tetragonal BiOBr (P4/nmm): theory against experiment

Lattice constant c: calculated: rev-vdW-DF2 8.17 Å; PBE+D3(BJ) 8.109 Å; HSE06+D3 8.497 Å; PBE+D3 8.141 Å; HSE06 9.011 Å; SCAN 8.456 Å; PBE0 9.169 Å; BEEF-vdW 8.967 Å; PBEsol 8.304 Å; vdW-DF-cx 8.083 Å; LDA 7.886 Å; PBE 9.454 Å; r²SCAN 8.532 Å; MS2 8.628 Å | measured: 8.13 Å (E0_1 type)
Volume: calculated: LDA 19.81 Å³/atom; vdW-DF-cx 20.76 Å³/atom; revPBE+D3 20.56 Å³/atom; HSE06 23.31 Å³/atom; PBE 24.57 Å³/atom; rVV10 21.74 Å³/atom; r²SCANh 21.79 Å³/atom; PBE0 23.3 Å³/atom; SevenNet-l3i5+D3(BJ) (machine-learned potential) 20.65 Å³/atom; rev-vdW-DF2 21.19 Å³/atom; RPBE+D3 21.91 Å³/atom; vdW-DF3-opt2 21.04 Å³/atom; r²SCAN 21.93 Å³/atom; PBE+D3(BJ) 20.94 Å³/atom | measured: 20.64 Å³/atom (diffraction)
Direct gap: calculated: LDA 2.23 eV; GW (G0W0 from PBE) 3.55 eV; PBEsol+D3 2.17 eV; LAK 3.08 eV; GW (G0W0 from LDA) 3.67 eV; r²SCAN+rVV10, corrected for spin-orbit coupling 2.34 eV; evGW0@r²SCAN 4.13 eV; HSE06 3.30 eV; optB86b-vdW 2.31 eV; HSE06 with spin-orbit coupling, on the r²SCAN+rVV10 structure 2.88 eV; PBEsol 2.36 eV; PBE 2.71 eV; r²SCAN0 4.44 eV; r²SCAN 2.84 eV | measured: 3.0 eV (smallest direct gap, 293 K, optical absorption)
Formation energy: calculated: LAK -1.224 eV/atom; PBE -1.124 eV/atom; LDA -1.303 eV/atom; optB88-vdW -1.257 eV/atom; SCAN -1.103 eV/atom; vdW-DF2 -1.229 eV/atom; MS2 -1.149 eV/atom; rev-vdW-DF2 -1.223 eV/atom; PBE0 -1.123 eV/atom; HSE06 -1.107 eV/atom; r²SCAN+rVV10 -1.293 eV/atom; PBEsol -1.179 eV/atom; vdW-DF-cx -1.213 eV/atom; r²SCAN -1.243 eV/atom | measured: -297 kJ/mol, or -1.03 eV/atom (formation enthalpy)
Debye temperature: calculated: r²SCAN+rVV10 222 K | measured: 168 K (matlockite (PbFCl type), single crystal)
Band gap: calculated: LAK 2.86 eV; r²SCAN0 4.11 eV; evGW0@PBEsol 3.32 eV; vdW-DF-cx 2.11 eV; PBEsol+SOC 1.89 eV; PBEsol 2.12 eV; GW (G0W0 from LDA) 3.25 eV; r²SCAN 2.63 eV; HSE06 3.08 eV; DSH 3.56 eV; HLE17, on the r²SCAN+rVV10 structure 2.91 eV; PBE 2.36 eV; PBE0 3.96 eV; HSE06 with spin-orbit coupling, on the r²SCAN+rVV10 structure 2.69 eV | measured: 2.8 eV (matlockite (PbFCl type), approximate); 2.83 eV (powder, diffuse reflectance); 2.75 eV (indirect); 2.65 eV (powder, diffuse-reflectance absorption edge)
Lattice constant a: calculated: PBE 3.95 Å; PBE0 3.905 Å; SCAN 3.92 Å; r²SCAN0 3.899 Å; PBEsol 3.905 Å; optB88-vdW 3.957 Å; MS2 3.909 Å; r²SCAN 3.927 Å; HSE06 3.905 Å; r²SCAN+rVV10 3.919 Å; PBE+D3 3.935 Å; BEEF-vdW 3.981 Å; LDA 3.883 Å; vdW-DF-cx 3.926 Å | measured: 3.928 Å (tetragonal)
Density: calculated: vdW-DF3-opt2 8.02 g/cm³; vdW-DF-cx 8.13 g/cm³; PBEsol 7.996 g/cm³; r²SCAN 7.69 g/cm³; r²SCAN+rVV10 8.08 g/cm³; rev-vdW-DF2 7.94 g/cm³; r²SCAN+D3(BJ) 8.043 g/cm³; optB86b-vdW 7.98 g/cm³; r²SCAN+D4 7.97 g/cm³; HSE06 7.24 g/cm³; PBE 6.87 g/cm³; r²SCANh 7.75 g/cm³; LDA 8.52 g/cm³; PBE+D3(BJ) 8.056 g/cm³ | measured: 8.08 g/cm³ (tetragonal, 298 K)